First-principles data

Calculations on CaMgBi (I4/mmm) with PET-OMat-S (machine-learned potential) yield a bulk modulus of 36 GPa.

With SevenNet-l3i5+D3(BJ) (machine-learned potential), we obtain for GdY3Sc4O12 (Pm) a transverse speed of sound in a polycrystal of 3.772 km/s and an elastic Debye temperature of 542.4 K.

With HSE06, we obtain for the (001) surface of Zr2CoGe (P21/m) (13.7 Å film) a density of states within about 0.2 eV of the Fermi level of 0.572 states/eV per atom.

Calculations on Rb2SSe3SrZn2 (Cm) with r²SCAN yield a hole mass (harmonic mean over directions) of 0.836 m_e and an energy of mixing from Rb2SrZn2S4 and Rb2SrZn2Se4 in the C2/m structure of 9.602 meV/atom.

Calculations on LaO2SSc (Cmcm) with MN12-SX yield a calculated band gap of 3.56 eV.

With r2SCAN+SOC, we obtain for the (10-10) face of Ge2Rh3Zr (P63/mmc) (11.0 Å slab) a density of states within about 0.2 eV of the Fermi level of 0.424 states/eV per atom.

With LAK, we obtain for Zn_Ga (next to 1 N) in Al6Ga2N7P (P3m1) (doped with 25% zinc) a density of states within about 0.4 eV of the Fermi level of 0.041 states/eV per atom.

With PBEsol, we obtain for B4Rh3Sc (P63/m) a density of states within about 0.4 eV of the Fermi level of 0.183 states/eV per atom.

With PBE0, we obtain for YInO3 (P63cm) a calculated widest gap near the Fermi level of 4.327 eV and a calculated gap between filled and empty levels of 4.327 eV. Measurements on YInO3 (P63cm) find a band gap of 3.8 eV (powder, diffuse reflectance edge).

With MACE-MPA-0+D3(BJ) (machine-learned potential), we obtain for the (100) face of BiBrSr4Te2 (I4/mmm) (16.4 Å slab) a surface energy of 0.48 J/m2.

With r²SCAN, we obtain for the (101) face of AgLa2Ni2 (P4/mbm) (6.8 Å slab) a density of states within about 0.2 eV of the Fermi level of 0.764 states/eV per atom.

Calculations on the (10-10) face of MgO6Sc2Sn (P-3m1) (11.6 Å slab) with HSE06 yield an electron affinity of 3.34 eV.

Calculations on Br_F in FK3O4Se (I4/mcm) (1 in every 4 substituted) with r2SCAN+D3(BJ) (remark: doubtful: the cell isn't fully relaxed) yield a substitution energy of 2.40 eV.

With LDA, we obtain for the (100) face of Ca4PbTe5 (I4/mmm) (4.5 Å slab) an electron affinity of 3.10 eV.

With PBEsol, we obtain for the (100) face of Br2Cl4OsRb2 (I4/mmm) (10.7 Å slab) a calculated band gap of 0.00 eV.

Calculations on Te_Se (next to 4 Ca) in BaCa2MgSe4 (Cmcm) (1 in every 16 substituted) with PBEsol yield a substitution energy of 0.64 eV.

With mTASK, we obtain for Zn_Ca in CaCl6Li2Mg (R3) (1 in every 4 substituted) a calculated widest gap near the Fermi level of 6.788 eV and a calculated gap between filled and empty levels of 6.788 eV.

With r²SCAN, we obtain for the (100) face of FrLiPo (P4/nmm) (10.3 Å slab) an electron affinity of 2.00 eV.

With HSE06, we obtain for Ag_In in AuCu3In (C2/c) (1 in every 6 substituted) a density of states within about 0.4 eV of the Fermi level of 0.231 states/eV per atom.

Calculations on the (101) face of Ni2ScZr2 (P4/mbm) (10.4 Å slab) with HSE06 (remark: doubtful: it includes the strain energy of another functional's geometry) yield a surface energy of 1.76 J/m2.

Calculations on AgBiSr2 (Fm-3m) with HSE12s (remark: doubtful: the gap is so narrow that the bands may be crossed or inverted) yield a calculated band gap of 0.05 eV.

With LDA, we obtain for the (110) face of MoPd2 (Cmcm) (8.3 Å slab) a work function of 4.50 eV.

With LDA, we obtain for a neutral Zr vacancy in a sheet of Zr3TiS8 (36-atom cell) a calculated widest gap near the Fermi level of 0.923 eV and a calculated gap between filled and empty levels of 0.923 eV.

Calculations on Bi_S in Ga2S2Te (I41md) (1 in every 16 substituted) with PBEsol yield a net spin moment of the cell of 1 μB and a largest spin moment on one atom of 0.117 μB.

Calculations on ordered Ga0.6Al0.4As0.8Sb0.2 (C2) with r²SCAN yield a calculated band gap of 0.95 eV.

With r²SCAN, we obtain for Rb2MgCrH6 (P-3m1) a formation energy of -0.25 eV/atom.

Calculations on the (010) face of BaF8Sn2V (P-1) (11.0 Å slab) with vdW-DF2 yield a magnetic moment of 0.25 μB/atom.

Calculations on Hf3N4Sc (Pm-3m) with PBEsol yield a density of states within about 0.4 eV of the Fermi level of 0.280 states/eV per atom.

With HSE06, we obtain for the (100) face of hafnium germanate (P4/nbm) (12.7 Å slab) a calculated band gap of 5.42 eV.

With HISS, we obtain for Rh substituting for Ti in alpha-Ti (P63/mmc) (1 in 36) a density of states within about 0.4 eV of the Fermi level of 0.646 states/eV per atom.

Calculations on neutral Va_Pt (7-fold site) in Ba3Pd2Pt7 (C2/m) (36 atoms/cell) with r2SCAN+SOC yield a density of states within about 0.4 eV of the Fermi level of 0.523 states/eV per atom.

With LDA, we obtain for the (110) surface of Ca3Mg2Al (P4/mmm) (5.4 Å film) a work function of 3.12 eV.